Calculations on ThAgAsO (space group P4/nmm, tetragonal) with DFT (r2SCAN) yield a volume of 18.3 Å³/atom.
Calculations on the Y-Pd-Ga-Al compound YPdGa2Al4 (space group P4/mmm, tetragonal) with DFT (r2SCAN) yield a volume of 18.1 Å³/atom.
With DFT (r2SCAN), we obtain for Y4O4S3 (space group Amm2, orthorhombic) a volume of 16.9 Å³/atom.
Calculations on the La-Ag-Sn compound La3AgSn3 (space group C2/m, monoclinic) with DFT (r2SCAN) yield a volume of 29.8 Å³/atom.
With r2SCAN+U, we obtain for rubidium calcium uranium oxide (Rb3Ca2UO6) (space group C2/m, monoclinic) a volume of 17.2 Å³/atom.
With DFT (r2SCAN), we obtain for the Co-Al compound CoAl12 (space group Im-3, cubic) a volume of 15.7 Å³/atom.
Calculations on the Ca-Zn-In compound Ca3Zn9In2 (space group Immm, orthorhombic) with DFT (r2SCAN) yield a volume of 19.5 Å³/atom.
Calculations on the Sc-Ir-Pd compound Sc3Ir2Pd (space group P4/mmm, tetragonal) with DFT (r2SCAN) yield a volume of 17.0 Å³/atom.
With r2SCAN+U, we obtain for AuNp(PO4)2 (space group P-1, triclinic) a volume of 17.5 Å³/atom.
With DFT (r2SCAN), we obtain for the V-Ru-Ir compound VRuIr2 (space group P4/mmm, tetragonal) a volume of 13.7 Å³/atom.
Calculations on WMo3Se2S6 (space group P3m1, trigonal) with r2SCAN+rVV10 yield a volume of 18.7 Å³/atom.
Calculations on the Sc-Co-Pt-Sn compound ScCoPtSn (space group F-43m, cubic) with DFT (r2SCAN) yield a volume of 16.6 Å³/atom.
With DFT (r2SCAN), we obtain for the Ta-Mn-Sn compound Ta2Mn3Sn (space group P6_3/mmc, hexagonal) a volume of 15.8 Å³/atom.
Calculations on copper nickel vanadium oxide (CuNiV4O12) (space group C2, monoclinic) with r2SCAN+U yield a volume of 13.1 Å³/atom.
With DFT (r2SCAN), we obtain for the Y-Pd-Cu compound Y2PdCu3 (space group Pmm2, orthorhombic) a volume of 18.7 Å³/atom.
With DFT (r2SCAN), we obtain for the Cu-Ag-Au compound CuAg2Au (space group P4/nmm, tetragonal) a volume of 15.9 Å³/atom.
With r2SCAN+rVV10, we obtain for C7H5Cl3O (space group P2_1/c, monoclinic) a volume of 12.4 Å³/atom.
With DFT (r2SCAN), we obtain for Ti4SiN2S (space group P-6m2) a volume of 12.3 Å³/atom.
With DFT (r2SCAN), we obtain for La3Pt8Ga (space group R3m) a volume of 19.7 Å³/atom.
With r2SCAN+rVV10, we obtain for Fr2RbAsI6 (space group Fm-3m, cubic) a volume of 48.0 Å³/atom.
With DFT (r2SCAN), we obtain for the La-Ru compound La5Ru3 (space group P-1, triclinic) a volume of 26.9 Å³/atom.
Calculations on barium tin oxide (BaSnO3) (space group R-3m, rhombohedral) with DFT (r2SCAN) yield a volume of 15.4 Å³/atom. When BaSnO3 (Pm-3m) is measured, the volume is 13.87 Å³/atom (diffraction).
With r2SCAN+rVV10, we obtain for Y4PtPTe2 (space group P2/m, monoclinic) a volume of 26.4 Å³/atom.
With r2SCAN+rVV10, we obtain for La2AuAlSe5 (space group Cmc21) a volume of 24.9 Å³/atom.